Computed values

SiO2 (P1, No. 1) was studied in DFT (PBEsol) (remark: without LO-TO splitting), where its top zone-centre optical mode equals 1175 cm-1. Measurements on SiO2 (P42/mnm) find a highest zone-centre phonon of 966.2 cm⁻¹ (Raman).
Na2CsNbO4 (I-42m, No. 121) (-3% (001) biaxial strain) was studied in vdW-DF3-opt2 (remark: without LO-TO splitting), where its top zone-centre optical mode equals 800 cm-1.
Within DFT (r2SCAN), MnAlSn (Pnma, No. 62) (+1.6% (001) biaxial strain, out-of-plane dimension fixed) (remark: without LO-TO splitting) is found to have a top zone-centre optical mode of 372 cm-1.
Within rVV10, TiSnPtSe6 (P312, No. 149) (under an applied pressure of 3 GPa) (remark: without LO-TO splitting) is found to have a top zone-centre optical mode of 222 cm-1.
TiMoSi (Ima2, No. 46) was studied in DFT (PBEsol) (remark: without LO-TO splitting), where its top zone-centre optical mode equals 472 cm-1.
TaMoN (P4/nmm, No. 129) was studied in DFT (PBEsol) (remark: without LO-TO splitting), where its top zone-centre optical mode equals 601 cm-1.
InGaAsP (P-4m2, No. 115) (+0.75% uniaxial strain parallel to [001]) was studied in HISS (remark: without LO-TO splitting), where its top zone-centre optical mode equals 367 cm-1.
Cu3Au-type Pt3Sn (+1% (001) biaxial strain) was studied in hybrid DFT (HSE06) (remark: without LO-TO splitting), where its top zone-centre optical mode equals 175 cm-1.
monoclinic WO3 (P21/c, No. 14) (+3% uniaxial strain parallel to [010]) was studied in DFT (PBEsol) (remark: doubtful: the cells may differ in a second way, such as a distortion that only some of them made, so their differences needn't come from the stated change; without LO-TO splitting), where its top zone-centre optical mode equals 1065 cm-1.
Within hybrid DFT (HSE06), Mg3N2 (P63/mmc, No. 194) (-0.75% (0001) biaxial strain) (remark: without LO-TO splitting) is found to have a top zone-centre optical mode of 688 cm-1.
InGaPSb (R3m, No. 160) (at the lattice parameters of InGaAsSb) was studied in DFT (PBEsol) (remark: without LO-TO splitting), where its top zone-centre optical mode equals 316 cm-1.
BiF3 (Cmcm, No. 63) was studied in PET-OMat-S+D3(BJ) (machine-learned potential) (remark: without LO-TO splitting), where its top zone-centre optical mode equals 417 cm-1.
Within DFT (PBEsol), Mg2YAg (F-43m, No. 216) (remark: without LO-TO splitting) is found to have a top zone-centre optical mode of 249 cm-1.
BeCd2ZnTe4 (R3m, No. 160) (+3% (0001) biaxial strain) was studied in PET-OMAD-S (machine-learned potential) (remark: without LO-TO splitting), where its top zone-centre optical mode equals 463 cm-1.
Within DFT (r2SCAN), Y2IrSi (Amm2) (+2% uniaxial strain along [001]) (remark: without LO-TO splitting) is found to have a top zone-centre optical mode of 327 cm-1.
RaAuSeF (P4/nmm, No. 129) (-0.5% (110) biaxial strain) was studied in DFT (PBEsol) (remark: without LO-TO splitting), where its top zone-centre optical mode equals 245 cm-1.